Computed values

Crystal  Space group  Case  Functional  Remark  Result  expt.
tetragonal intermetallic Hf2AgCu  P4mm  -  r²SCAN  -  cell volume per atom 18.0 Å^3/atom  -
trigonal Tl2Ga2STe3  P3m1  -  rVV10  -  density ρ 6.108 g/cm^3; average distance from each atom to its closest neighbor 2.716 angstrom; lattice parameter along the a axis 4.234 angstrom; c 16.86 angstrom; average Tl-site bond length (4 nearest neighbors) 2.844 angstrom  -
Cs2Rb2BeAsP  R3m  -  PBEsol  -  formation energy per atom -0.37 eV per atom  -
tetragonal Ba3Hf2S7 (barium hafnium sulfide)  I4/mmm  -  PBEsol  -  cell volume per atom 25.6 Å^3/atom  -
rhombohedral Ag2PbCdCl6 (silver lead cadmium chloride)  R3  -  SCAN  -  calculated E_g (direct) 3.174 eV  -
trigonal intermetallic CuAu2AgIn  P3m1  -  TM  doubtful: it includes the strain energy of another functional's geometry  formation energy per atom 0.04 eV per atom  -
tetragonal intermetallic ZrTaRu  I4mm  -  HSE12s  -  mean density of states in a window of roughly ±0.2 eV centred on E_F 0.292 states/eV per atom; average electron speed at the Fermi level 7.153 10⁵ m/s  -
B4N2PAs  P3m1  at 3 GPa  PET-OMat-S (machine-learned potential)  -  cell volume per atom 9.2 Å^3/atom  -
orthorhombic Hf3Ni2IrCu3Al3  Imm2  -  MACE-MPA-0 (machine-learned potential)  -  cell volume per atom 14.8 Å^3/atom  -
MgSiO3 post-perovskite  Cmcm  +2.25% shear strain between [010] and [100]  PBEsol  without LO-TO splitting  maximum zone-center phonon frequency (no LO-TO splitting) 804 cm-1  unstrained MgSiO3 (R-3): highest zone-centre phonon = 802 cm⁻¹ (powder, 293 K, Raman spectroscopy)
cubic ZnNi2Sb (zinc nickel antimonide)  Fm-3m  on the lattice of MgNi2Sb  r²SCAN  without LO-TO splitting  maximum zone-center phonon frequency (no LO-TO splitting) 156 cm-1  -
orthorhombic WVSiGe  Pmm2  on the lattice of WTiSiGe  r²SCAN  -  mean density of states in a window of roughly ±0.2 eV centred on E_F 0.691 states/eV per atom  -